First-principles data

When In6 Li6 Mg6 Se1 Te17 (space group P1, triclinic) is calculated with r²SCAN, the E is 31 GPa.
We ran r²SCAN on Nb1 Sb2 Si2 Ta1 (space group P4mm, tetragonal) and found that its bulk elastic modulus is 145 GPa.
We ran r²SCAN on the (011) surface plane of O40 Sn3 Te1 Ti16 (space group P1, triclinic) and found that its E_surf is 0.86 J/m2.
We ran HSE on As2 O6 Pb1 (space group P63/mcm, hexagonal) and found that its HSE06 conduction-band complexity factor is 1, its effective mass m* of electrons along the axis of smallest mass from the HSE06 hybrid functional is 0.37 m_0, its largest principal electron effective mass (HSE06) is 0.40 m_0, its smallest HSE06-calculated vertical energy difference between the electron band and the next band near the CB edge is 1.18 eV, its assured Fermi surface complexity factor for electrons from HSE06 is 1 and its assured conduction-band density of states effective mass at the HSE06 level is 0.37 m_0.
When As1 B4 P3 (space group Pmn21, orthorhombic) is calculated with r²SCAN, the E_form is -0.37 eV/atom.
We ran r²SCAN on Cs7 Ge6 K1 O35 Te1 Ti6 Zr4 (space group P1, triclinic) and found that its E_form is -2.67 eV/atom.
We ran r²SCAN+rVV10 on orthorhombic palladium disulfide and found that its average volume per atom is 19.1 Å^3/atom. In the lab, PdS2 (Pbca) shows a volume of 18.99 Å³/atom (diffraction).
When ferric molybdate (space group P21/c, monoclinic) is calculated with r²SCAN+U, the E_form is -1.85 eV/atom. As measured, it has a formation enthalpy of -2937 kJ/mol, or -1.791 eV/atom.
When α-aluminum oxide (space group R-3c, rhombohedral) is calculated with HSE, the calculated smallest direct gap is 8.10 eV. When it is measured, the band gap is 8.8 eV (α, 300 K).
When PtCu (space group P-6m2) is calculated with GGA-PBEsol, the shear modulus is 83 GPa and the E is 222 GPa.
We ran r²SCAN+rVV10 on the (001) surface plane of Bi2 Cu4 O4 S5 Sb2 (space group I4/mmm, tetragonal) and found that its E_vac − EF is 6.31 eV.
When the (001) surface plane of BBO (space group Pbcn, orthorhombic) is calculated with r²SCAN+rVV10, the ionisation energy is 5.77 eV.
We ran r²SCAN on Hf2 N2 O1 (space group Pnma, orthorhombic) and found that its E_form is -2.36 eV/atom.
We ran r²SCAN0 on Hf15 O48 Po1 Sr16 (space group P-1, triclinic) and found that its average volume per atom is 13.6 Å^3/atom.
When Ga1 Si1 Te1 (space group R-3m, rhombohedral) is calculated with r²SCAN+D4, the bulk elastic modulus is 32 GPa.
When the (10-12) surface plane of Ag5 Ga6 O12 (space group P-3m1, trigonal) is calculated with r²SCAN, the E_surf is 0.98 J/m2.
When AgF2 (space group I4/mcm) is calculated with r²SCAN, the shear modulus is 18 GPa and the E is 50 GPa.
When Bi3ScS6 (space group P21/c) is calculated with DD-r²SCANH with spin-orbit coupling, the calculated VBM–CBM gap is 1.69 eV.
When As2 Ca6 Cd2 S5 (space group R-3m, rhombohedral) is calculated with r²SCAN+rVV10, the ρ is 3.68 g/cm3, the energy above the convex hull of competing phases is 36 meV/atom and the E_coh is 4.36 eV/atom.
We ran r²SCAN on a dilute Cu solute in WMoCo2B2 (space group Pmn21) and found that its enthalpy of solution of Cu is 0.99 eV, its solution energy of Cu referenced to its chemical potential at saturation is 0.99 eV, its change in crystal volume on incorporating a single copper impurity is 1.4 Å^3 and its enthalpy of solution at saturation relative to that from the pure element is 0.00 eV.
When Cu3 O4 Rb1 (space group P4/mmm, tetragonal) is calculated with r²SCAN+U+rVV10, the magnetic moment per atom is 0.00 Bohr magnetons per atom.
We ran r²SCAN+U on Cu31 Na1 O48 (space group R3, rhombohedral) and found that its magnetic moment per atom is 0.00 Bohr magnetons per atom.
When Ga1 O3 Ti4 (space group P-3m1, trigonal) is calculated with r²SCAN, the magnetic moment per atom is 0.00 Bohr magnetons per atom.
When Cs2S3O10 (space group C2/c) is calculated with r²SCAN+rVV10, the E_form is -1.69 eV/atom.
When Ge1 Se4 Zn2 (space group I-4, tetragonal) is calculated with HSE, the calculated VBM–CBM gap is 2.05 eV.
When Hf2 Re1 Zn1 (space group Fm-3m, cubic) is calculated with GGA-PBEsol, the average volume per atom is 17.3 Å^3/atom.
We ran GGA-PBEsol on N18 Nb1 Ta1 V16 (space group P-6m2, hexagonal) and found that its ρ is 7.17 g/cm3, its energy above the convex hull of competing phases is 25 meV/atom and its Fermi-level density of states is 0.14 per eV per atom.
When V_Co^× in Co1 Ir3 W2 (space group P21/m, monoclinic) (cobalt chemical potential at its upper limit) is calculated with r²SCAN, the E_f is 2.24 eV.
When AgSi2P3 (space group Cmc21) is calculated with HSE, the calculated smallest direct gap is 1.82 eV and the calculated SOC-corrected band gap is 1.72 eV.
When zirconium pyroarsenate (space group P21, monoclinic) is calculated with r²SCAN, the electronic contribution to the dielectric constant from r2SCAN is 2.92.
We ran r²SCAN+rVV10 on Ba5 Bi3 (space group P63/mcm, hexagonal) and found that its largest local moment is 0.06 μ_B.
When chalcopyrite copper aluminum disulfide is calculated with r²SCAN, the fixed-lattice temperature coefficient of the bandgap dE_g/dT around 300 K using r2SCAN phonons is -0.299 meV/K.